Measurements on unstrained UGe2 (orthorhombic, Cmmm) find an ordered moment of 1.4 μB (for U, quoted from earlier experiment). We ran PBEsol+SOC on UGe2 in Cmmm (+4.5% biaxial strain in the (100) plane) and found that its density of states within about 0.2 eV of the Fermi level is 1.770 states/eV per atom, its largest spin moment on one atom is 1.487 μB and its largest orbital moment on one atom, in size is 1.752 μB. When Y₂Sb₂Te₃ in #166 is calculated with mBEEF, the density of states within about 0.2 eV of the Fermi level is 0.973 states/eV per atom. When Ru₂CoNiAl₄ in #123 is calculated with WC, the density of states within about 0.2 eV of the Fermi level is 0.505 states/eV per atom. When Cu₈SnGe in #89 (-0.5% uniaxial strain parallel to [110]) is calculated with DFT-LDA, the density of states within about 0.2 eV of the Fermi level is 0.253 states/eV per atom. When Sr₂CuPd₃P₄ in #115 (lattice parameters set to Sr₂CuNi₃P₄ values) is calculated with r2SCAN meta-GGA, the density of states within about 0.2 eV of the Fermi level is 0.319 states/eV per atom. We ran HSE06+D3(BJ) on ZrTiSe₂Te₂ in #156 (at a pressure of 4.5 GPa) and found that its density of states within about 0.2 eV of the Fermi level is 0.183 states/eV per atom. When YSc₂Si₄ in #71 is calculated with HSE06 hybrid DFT, the density of states within about 0.2 eV of the Fermi level is 0.285 states/eV per atom, the shear modulus (Hill average) is 67.62 GPa, the Young's modulus (Hill average) is 167.2 GPa, the Poisson's ratio (Hill average) is 0.236, the longitudinal speed of sound in a polycrystal is 7.200 km/s and the transverse speed of sound in a polycrystal is 4.231 km/s. We ran SCAN on InGaSb₂ in #123 (+1% uniaxial strain parallel to [110]) and found that its density of states within about 0.2 eV of the Fermi level is 0.558 states/eV per atom and its mean Fermi velocity is 9.182 10⁵ m/s. When AgSbO₂ in #166 is calculated with MS0, the density of states within about 0.2 eV of the Fermi level is 0.726 states/eV per atom and the mean Fermi velocity is 3.108 10⁵ m/s. When PbGeTe₆ in #123 is calculated with DFT-LDA, the density of states within about 0.2 eV of the Fermi level is 0.408 states/eV per atom. When HfPd₄Al₃ in #166 is calculated with DFT (PBEsol), the density of states within about 0.2 eV of the Fermi level is 0.471 states/eV per atom. We ran MN15-L on Sr₂RhCdN in #123 (+2% uniaxial strain parallel to [001]) and found that its density of states within about 0.2 eV of the Fermi level is 0.430 states/eV per atom. We ran rSCAN on Au₃Cu₄Si in #123 (at a pressure of 6 GPa) and found that its density of states within about 0.2 eV of the Fermi level is 0.276 states/eV per atom. When La₂NiLiGe₄ in #38 (lattice parameters set to La₂NiCuGe₄ values) is calculated with DFT (PBEsol), the density of states within about 0.2 eV of the Fermi level is 0.338 states/eV per atom. We ran HSE06 hybrid DFT on LuCuO₃ in #167 and found that its density of states within about 0.2 eV of the Fermi level is 0.158 states/eV per atom. When ScRu₂Sb₂ in #139 is calculated with r²SCAN+rVV10, the density of states within about 0.2 eV of the Fermi level is 0.486 states/eV per atom.